Computed values

DFT-LDA run on In₂Ga₂N₃As [Pmm2, orthorhombic] finished: mean atomic volume = 15.6 Å3/atom
r²SCAN+SOC run on BaZnCd₃ [I4mm, tetragonal] finished: mean atomic volume = 26.6 Å3/atom
r2SCAN meta-GGA run on Si-III, under 2 GPa pressure finished: mean atomic volume = 18.0 Å3/atom [lab value: Si (Ia-3) at ambient pressure: volume 18.26 Å³/atom (diffraction)]
HSE06 hybrid DFT run on In₄GeP₂S [I4̄2m, tetragonal] finished: mean atomic volume = 26.7 Å3/atom
PET-OMat-S (machine-learned potential) run on LuNi₂Si₂ [I4/mmm, tetragonal], -2% uniaxial deformation along [100] finished: mean atomic volume = 14.4 Å3/atom
MACE-MPA-0 (machine-learned potential) run on YRh₂Sn [I4/mmm, tetragonal] (remark: doubtful: it relaxed to a cell whose proportions differ from the given one's by over 8%) finished: mean atomic volume = 18.5 Å3/atom
HSE06 hybrid DFT run on Zr₄CdGa [I422, tetragonal], -2% uniaxial deformation along [110] finished: mean atomic volume = 21.3 Å3/atom
HSE06 hybrid DFT run on LaScGa2 [P4/mmm] finished: mean atomic volume = 22.6 Å3/atom
DFT (PBEsol) run on GaAl₅P₆ [P4̄m2, tetragonal] finished: mean atomic volume = 20.4 Å3/atom
r²SCAN+rVV10 run on Ir₂CoNi [I4̄m2, tetragonal] (remark: doubtful: a missing or small moment may come from starting with too little spin, or none) finished: mean atomic volume = 12.2 Å3/atom
r2SCAN meta-GGA run on ordered Mg₀.₂₅Zn₀.₇₅Se [P4̄3m, cubic] finished: mean atomic volume = 23.6 Å3/atom
r²SCAN+rVV10 run on MgHg2S3 [Cc], +3.6% uniaxial strain along [010] finished: mean atomic volume = 24.6 Å3/atom
optB88-vdW run on In₂AsN [P4/mmm, tetragonal] finished: mean atomic volume = 19.3 Å3/atom
HISS run on NbTa₂Mo₃ [Amm2, orthorhombic] finished: mean atomic volume = 16.5 Å3/atom
DFT-LDA run on Mg₂SO [Cmmm, orthorhombic] finished: mean atomic volume = 16.8 Å3/atom
PET-OMat-S (machine-learned potential) run on ordered Mg₀.₇₅Zn₀.₂₅O [Imm2, orthorhombic], under 8 GPa pressure finished: mean atomic volume = 10.9 Å3/atom